| compound | symmetry | system | method | result | expt. |
|---|---|---|---|---|---|
| Sn14Te13S | R-3, no. 148 | - | HSEsol | magnetic moment 0.00 Bohr magnetons per atom | - |
| Ni5InBi2 | I4/mmm, no. 139 | - | DFT (r2SCAN) | magnetic moment 0.00 Bohr magnetons per atom | - |
| CdZn2SiAs2S2 | P-4m2, no. 115 | - | G0W0 from r2SCAN (with r2SCAN's spin-orbit coupling added) | theoretical lowest direct G₀W₀ quasiparticle gap including SOC 1.43 eV; theoretical difference between the direct and fundamental band gaps (G0W0+SOC) 0.00 eV | - |
| zinc-blende SiC | - | - | r2SCAN+rVV10 | mean atomic volume 10.3 Å³ per atom | volume 10.35 Å³/atom (diffraction) |
| Ag7Au11In2 | P4mm, no. 99 | - | DFT (r2SCAN) | B0 124 GPa | - |
| KNaHfGeO5 | P2_1, no. 4 | - | hybrid DFT (HSE06) | theoretical band-gap energy 5.25 eV | - |
| ordered AlAs0.25P0.75 | P6_3mc, no. 186 | substitutional Si impurity at the P site (SiP) | r2SCAN+rVV10, against HSE06's band edges | donor depth below Ec 2.28 eV; defect acceptor level above the valence band edge 0.66 eV; deepest defect level measured from the nearest band edge 0.66 eV; E_peak of the acceptor emission 1.59 eV; classical capture barrier 3.18 eV | - |
| RbRuF4 | Amm2, no. 38 | - | hybrid DFT (HSE06) | theoretical Eg^dir 2.28 eV | - |
| Zn12ScHfTi4O7N11 | Pc | - | DFT (r2SCAN) | mean atomic volume 12.2 Å³ per atom | - |
| NdRuO3 | Pnma | - | DFT (r2SCAN) | mean atomic volume 12.2 Å³ per atom | - |
| Li3Al2SbTe2Br2 | I-4m2 | - | DD-RSH-CAM with spin-orbit coupling | offset of the lowest direct gap above the band gap calculated with DD-RSH-CAM 0.00 eV | - |
| Ga12SbAs4P7 | Cm, no. 8 | - | r2SCAN+rVV10 | mean atomic volume 21.5 Å³ per atom | - |
| GdInBr6 | C2, no. 5 | (0 0 1)-oriented surface | r2SCAN+rVV10 | ionization potential 7.66 eV | - |
| CsSc3O5 | C2/m, no. 12 | - | r2SCAN+rVV10 | B0 79 GPa | - |
| N3S3F3 | R-3, no. 148 | - | hybrid DFT (HSE06) | theoretical Eg^dir 5.51 eV | - |
| Bi17Se2 | R-3m, no. 166 | - | r2SCAN+rVV10 | enthalpy of formation -0.06 eV atom⁻¹ | - |
| Y5Ag2 | C2/c, no. 15 | (2 0 1)-oriented surface | DFT (r2SCAN) | E_vac − EF 3.19 eV | - |
| Ba3ScTi2O9 | Cmcm | - | r2SCAN+U | mean atomic volume 14.0 Å³ per atom | - |
| CoNi4Cu11 | R3m, no. 160 | - | DFT (r2SCAN) | B0 178 GPa | - |
| BaSrYCu4O8 | Amm2, no. 38 | - | DFT (r2SCAN) | enthalpy of formation -1.90 eV atom⁻¹ | - |
| Al5Si18C20PN4 | Pm, no. 6 | - | the study of doping limits (r2SCAN, against HSE06's band edges) | n-type dopability limit below the conduction-band minimum (CBM) 1.25 eV; lowest Fermi level attainable by p-type doping, referenced to the VBM 1.36 eV; min(n-type doping limit below CBM, p-type doping limit above VBM) 1.25 eV | - |
| Li23Zr12N23 | R3, no. 146 | - | hybrid DFT (HSE06) | theoretical band gap in the presence of spin-orbit coupling 1.61 eV | - |
| AgNO3 | P4_332, no. 212 | - | r2SCAN+rVV10 | theoretical band-gap energy 2.83 eV | - |
| CaLaLuHfO6 | Pc | - | DFT (r2SCAN) | B0 161 GPa | - |